intermetallic MoAl₁₂ [Im3̄, cubic] by PBEsol, Reuss's bound at 300 K → Reuss-averaged bulk modulus at 300 K (PBEsol) 90.4 GPa
Ba3Sr [P63/mmc] by PBEsol, Reuss's bound at 300 K → Reuss-averaged bulk modulus at 300 K (PBEsol) 8.9 GPa
calcium-intercalated graphite (CaC₆) by PBEsol, Reuss's bound at 300 K → Reuss-averaged bulk modulus at 300 K (PBEsol) 104 GPa; vs measured: bulk modulus = 119 GPa (rhombohedral, 300 K, synchrotron x-ray diffraction in diamond-anvil cell)
neodymium rhenium silicide (NdRe₂Si₂) [Imma, orthorhombic] by PBEsol, Reuss's bound at 300 K → Reuss-averaged bulk modulus at 300 K (PBEsol) 148 GPa
intermetallic YbAg₃ [Pmmn, orthorhombic] by PBEsol, Reuss's bound at 300 K → Reuss-averaged bulk modulus at 300 K (PBEsol) 67.8 GPa
CuGe2P2 [I41/amd] by PBEsol, Reuss's bound at 300 K → Reuss-averaged bulk modulus at 300 K (PBEsol) 83.8 GPa
TaB (tantalum monoboride) [Pnma, orthorhombic] by PBEsol, Reuss's bound at 300 K → Reuss-averaged bulk modulus at 300 K (PBEsol) 294 GPa; vs measured: TaB (Cmcm): bulk modulus = 302 GPa (compression measurement)
antifluorite dirhodium phosphide by PBEsol, Reuss's bound at 300 K → Reuss-averaged bulk modulus at 300 K (PBEsol) 245.5 GPa